Simulation summary

We ran SCAN on CSi7 [P-43m] and found that its average volume per atom is 17.2 Å³ per atom.

When NbNi9Al2 [P4/mmm] (-0.75% uniaxial strain along [100]) is calculated with optB88-vdW, the average volume per atom is 11.7 Å³ per atom.

When BaF6LiV [P-31c] is calculated with PBE+U, the average volume per atom is 15.6 Å³ per atom.

When Ni4Sn2Sr [I4/mcm] is calculated with PBE, the average volume per atom is 17.3 Å³ per atom.

When ordered Sn0.25Si0.25Ge0.5 [P3m1] (+2% (0001) biaxial strain) is calculated with PET-MAD-S 1.6 (machine-learned potential), the average volume per atom is 25.9 Å³ per atom.

When CuFeNi4S8 [F-43m] is calculated with PBEsol, the average volume per atom is 14.5 Å³ per atom.

When Ba2LiNaP2 [P-62m] is calculated with PBE+D3(BJ), the average volume per atom is 26.4 Å³ per atom.

We ran PBE+D3(BJ) on elemental antimony [R-3m] and found that its average volume per atom is 28.4 Å³ per atom. When Sb (Pm-3m) is measured, the volume is 31.55 Å³/atom (diffraction).

We ran PET-MAD-S 1.6 (machine-learned potential) on quicksilver [P6/mmm] (+0.8% axial strain in the [0001] direction) and found that its average volume per atom is 27.3 Å³ per atom. In experiments on unstrained Hg (P21/c), the volume is 45.13 Å³/atom (diffraction).

We ran RPBE on AgLaZn [P-6m2] (+2% axial strain in the [11-20] direction) and found that its average volume per atom is 25.0 Å³ per atom.

When cubic lead(II) zirconate [Pm-3m] is calculated with PBE, the average volume per atom is 14.6 Å³ per atom. Experimentally, PbZrO3 (Pbam) has a volume of 14.25 Å³/atom (300 K, diffraction).

We ran PET-OMat-S (machine-learned potential) on CaGe2 [P63mc] and found that its average volume per atom is 24.1 Å³ per atom.

When GeSi3 [P3m1] (-2.4% biaxial strain in the (0001) plane) is calculated with PET-OMat-S (machine-learned potential), the average volume per atom is 20.3 Å³ per atom.

When TiNbGe2Si2 [F222] (+1% uniaxial strain along [010]) is calculated with PBE, the average volume per atom is 15.6 Å³ per atom.

We ran PET-OMAD-S (machine-learned potential) on ordered W0.4Mo0.6 [R-3m] and found that its average volume per atom is 15.9 Å³ per atom.

When Ag5CuSn2 [Pmm2] is calculated with PBE, the average volume per atom is 18.6 Å³ per atom.